Computed values

compound	space group	system	functional	remark	calculated band gap [eV]	experiment
monoclinic ordered Sn0.25Si0.75O2	C2/m, monoclinic	-	HSE06 hybrid DFT	-	5.32	-
cubic Ca3GeS	Pm-3m, cubic	-	DFT (PBE)	doubtful: the gap is so narrow that the bands may be crossed or inverted	0.02	-
tetragonal TlSe (101)	-	thickness t = 10.8 Å	DFT (PBE)	-	0.67	bulk TlSe (I4/mcm): band gap = 0.74 eV (298 K)
rock-salt ScN (110)	Fm-3m, cubic	thickness t = 15.8 Å	DFT-LDA	-	0.00	bulk ScN (Fm-3m): band gap = 0.9 eV
hexagonal VN	P6_3/mmc, hexagonal	-	DFT-LDA	-	0.00	VN (NaCl type, Fm-3m): band gap = 0 eV (a metal, no gap)
M'-LuTaO4	-	-	DFT (PBEsol)	-	3.98	-
wurtzite AlP	P63mc	(10-10) surface, 10.0 Å film	BLYP	-	1.96	bulk AlP (zincblende, F-43m): band gap = 2.45 eV (298 K, indirect)
WRe2S3Se3	-	ultrathin sheet	HSE06 hybrid DFT	-	0.91	-
In3GaAs3P	Amm2	-	DFT (PBEsol)	-	0.00	-
Zr10CuAuSn6	P-31m	-	r²SCAN+rVV10+SOC	-	0.00	-
BeTa2	I4/mcm	-	DFT (PBEsol)	-	0.00	-
trigonal Na2TeO3	P-3, trigonal	-	HSE06@PBE	-	4.45	-
Ni5CuAl6	Cmmm	(010) surface, 6.1 Å film	r²SCAN+rVV10	-	0.00	-
rhombohedral Sb2STe2	R3m, rhombohedral	-	r²SCAN+D3(BJ)	-	0.45	-
Sn2PtS2Se4	Cm	sheet, 2 layers	HSE06@PBE	-	1.35	-
orthorhombic Cs3AuGe4	Pmmn, orthorhombic	-	HSE06@PBE	-	1.31	-
tetragonal Ca2PbTiO6	I4/m, tetragonal	-	SCAN	-	1.92	-
orthorhombic Y3Ru (100)	Pnma, orthorhombic	thickness t = 7.2 Å	DFT (PBEsol)	-	0.00	-
monoclinic ordered Zn0.5Cd0.5S0.5Se0.5	Pm, monoclinic	-	PBEsol0	-	2.21	Zn0.5Cd0.5S0.5Se0.5 (wurtzite, P63mc): band gap = 2.45 eV (film, 300 K, optical transmission)
tetragonal ordered Rb0.5Na0.5Cl0.5I0.5	P4mm, tetragonal	-	HSE06@PBE	-	4.60	-
tetragonal AlTaO4 (110)	I4_1md, tetragonal	thickness t = 6.9 Å	HSE06@PBE	-	5.35	-
Hf2ReZn	Fm-3m	(110) surface, 4.6 Å film	DFT (PBEsol)	-	0.00	-
TaWN2	P-6m2	(11-20) surface, 4.4 Å film	DFT-LDA	-	0.00	-
Sn4Ge4SSe5Te2	Pm	-	HSE06@PBE	-	0.80	-
tetragonal Ti2CN (110)	P4/mmm, tetragonal	thickness t = 10.7 Å	DFT (PBE)	-	0.00	-
orthorhombic SrCaSi (010)	Pnma, orthorhombic	thickness t = 9.8 Å	HSE06@PBE	-	0.69	-
monoclinic Sc4AlInN6	Cm, monoclinic	-	DFT-LDA	-	0.51	-
4H-SnS2	-	ultrathin sheet, layer count 3	HSE06@PBE	-	2.12	bulk SnS2 (4-layer polytype, P63mc): band gap = 2.22 eV (optical absorption)
Ta2O5	Cmmm	(010) surface, 19.4 Å film	AM05	-	0.93	bulk Ta2O5 (phase not stated): band gap = 4.0 eV
rhombohedral CdTiO3	R3c, rhombohedral	-	r2SCAN meta-GGA	-	2.95	CdTiO3 (Pnma): band gap = 2.8 eV (powder, diffuse reflectance)
MgGeO3	-	(100) film, about 11 Å thick (on the ordered crystal's own axes)	DFT (PBE)	-	1.91	-
InSb (110)	-	thickness t = 4.7 Å	PW91	-	1.09	bulk InSb (cubic, F-43m): band gap = 0.18 eV (300 K)